## TiIn (Pnma)
r2SCAN results
V/N: 19 Å³ per atom

## MgSnSbBi (R3m)
HISS+SOC results
electronic density of states near the Fermi level (within about 0.2 eV): 0.101 states/eV per atom

## Ba₂CaMgN₈ (C2)
PET-OMat-S (machine-learned potential) results
Θ_D (elastic): 280.6 K

## thallium(I) telluride (P3̄m1)
optB86b-vdW results
wavenumber of the lowest-lying optical phonon at the Brillouin zone centre (negative if imaginary): 58.86 cm-1

## MnNi₄ (I4/m)
WC results
net spin moment: 1.1 μB per atom
measured: Ni0.8Mn0.2 (alloy): saturation moment per atom 0.43 μB (96 K, at elevated temperature, not extrapolated to 0 K, magnetization)

## LuCoH6 (R-3m), on the lattice of LaCoH6
r2SCAN0 results
computed E_g (direct): 4.614 eV

## Cs₂GeCl₅Br (I4mm), -0.8% [110] uniaxial strain
PET-OMat-S (machine-learned potential) results
wavenumber of the lowest-lying optical phonon at the Brillouin zone centre (negative if imaginary): 36.73 cm-1

## CaMgSb (I4/mmm)
optB88-vdW results
remark: without LO-TO splitting
highest phonon wavenumber at q = 0 (without LO–TO splitting): 249 cm-1

## BaSrZrPdO₆ (F4̄3m)
mBEEF results
computed VBM–CBM gap: 1.7 eV

## Ti₃S₃Se₂Te (R3), +1.2% [0001] uniaxial strain
r2SCAN+D3(BJ) results
electronic density of states near the Fermi level (within about 0.2 eV): 0.267 states/eV per atom
E_strain: 0.366 meV per atom
uniaxial stress (tension positive): 0.435 GPa

## YBi₂O₄Br (P4/mmm)
r2SCAN results
lattice constant a: 3.879 angstrom
lattice parameter c: 9.259 angstrom
D_calc: 7.757 g/cc
nearest-neighbor distance averaged over all atoms: 2.406 angstrom
measured: a = 3.868, c = 9.144 Å (diffraction)

## zirconium silicate (I4̄m2)
PBEsol results
wavenumber of the lowest-lying optical phonon at the Brillouin zone centre (negative if imaginary): 48.84 cm-1

## ordered In₀.₇₅Ga₀.₂₅Sb₀.₂₅As₀.₇₅ (Amm2)
PBEsol results
formation energy: -0.2 eV/atom

## ordered PbHg₀.₅Zn₁.₅O₃ (P3m1)
CAM-B3LYP results
computed VBM–CBM gap: 3.6 eV

## Li₃BrICl (Cc), -1.5% equibiaxial strain in (100)
PBEsol results
remark: without LO-TO splitting
highest phonon wavenumber at q = 0 (without LO–TO splitting): 379 cm-1

## FrIrF₆ (R3̄)
r2SCAN results
net spin moment: 0.2 μB per atom

## bismuth tantalate (P2/c)
HSE06 results
computed VBM–CBM gap: 3.9 eV
measured: BiTaO4 (phase not stated): band gap 2.6 eV

## LiAgO (F4̄3m)
r2SCAN results
V/N: 13 Å³ per atom

## orthorhombic cesium lead bromide
r2SCAN results
lattice constant a: 9.850 angstrom
lattice constant b: 4.611 angstrom
lattice parameter c: 16.94 angstrom
D_calc: 5.005 g/cc
nearest-neighbor distance averaged over all atoms: 3.116 angstrom
minimum first-shell distance around Pb: 2.864 angstrom
measured: a = 5.874 Å (perovskite, on the paper's own axes), density 4.87 g/cm³ (orthorhombic, 300 K)

## ordered Mg₀.₂Hg₀.₂Zn₀.₆S (R3m)
r2SCAN results
remark: without LO-TO splitting
highest phonon wavenumber at q = 0 (without LO–TO splitting): 393 cm-1

## LiHfNO (Pmmn)
r2SCAN results
wavenumber of the lowest-lying optical phonon at the Brillouin zone centre (negative if imaginary): 95.17 cm-1
relative permittivity ε_r (electronic contribution, averaged over directions): 5.567
polarization-averaged long-wavelength refractive index: 2.360

## HfRh₂Zn (P4/mmm)
HSE06 results
remark: without LO-TO splitting
highest phonon wavenumber at q = 0 (without LO–TO splitting): 220 cm-1

## Ag₃TiF₇ (Cm)
HSE06+BSE results
binding energy of the first direct exciton: 1.167 eV
excitation energy of the lowest-lying bright excitonic state: 2.895 eV

## TiNiCuIn (F4̄3m)
r2SCAN results
D_calc: 8.231 g/cc
nearest-neighbor distance averaged over all atoms: 2.653 angstrom
lattice constant a: 6.126 angstrom
mean Ti-site bond distance (CN = 8): 2.653 angstrom